First-principles data

MoSeS (C2/m), sheet, 2 layers; PBE+D3(BJ); theoretical direct band gap 1.459 eV
NbAs (niobium arsenide) (I4₁md), (110) face, 8.5-Å-thick slab; PBE (remark: doubtful: it includes the strain energy of another functional's geometry); surface formation energy 1.8 J/m²
cubic Laves phase ZrNi₂, neutral nickel-on-zirconium antisite, 24-atom supercell, Ni-rich conditions; SevenNet-l3i5 (machine-learned potential); energy of formation -1.6 eV
SrH₄O₃ (Pmc2₁), two-dimensional crystal, number of layers: 1; HSE06@PBE; theoretical band gap E_g 6.1 eV
L10 CoPt, (101) face, 10.9-Å-thick slab; PBE; surface formation energy 1.7 J/m²
beta-iron monoboride, (001) face, 8.0-Å-thick slab; PBE; mean density of states in a window of roughly ±0.2 eV centred on E_F 0.624 states/eV per atom; spin polarization P close to the Fermi level -32.87 %; maximum spin magnetic moment on a single atom 2.052 Bohr magnetons
Li₂Zn (R3m), (112̄0) face, 8.5-Å-thick slab; PET-OMat-S (machine-learned potential); surface formation energy 0.4 J/m²
zinc-blende GaN (F-43m); PET-MAD-S 1.6 (machine-learned potential); atomic volume 11 Å³ per atom [measured: GaN (P63mc): volume = 11.52 Å³/atom (diffraction)]
Al₄Zr₂C₅ (R3̄m), neutral vacancy on the carbon sublattice (next to 3 Al and 3 Zr), supercell of 44 atoms; r2SCAN; mean density of states in a window of roughly ±0.4 eV centred on E_F 0.143 states/eV per atom
Sb₃GaSe₄Te₂, two-dimensional crystal; LDA (remark: doubtful); conduction band minimum below the vacuum level 4.9 eV
Hf₂ZrPtS₈, two-dimensional crystal; PBE; VBM depth below vacuum 6.3 eV
Y₃In₂N₅ (R3̄m), (112̄0) face, 3.4-Å-thick slab; r2SCAN; VBM depth below vacuum 3.6 eV